According to the Hubbard-I limit (on PBEsol, with multiplets scaled to measurement), YbAsO4 (space group I41/a) has a CT energy (filled bands → 4f) of 4.0 eV and a Ln valence from DFT+Hubbard-I of 3.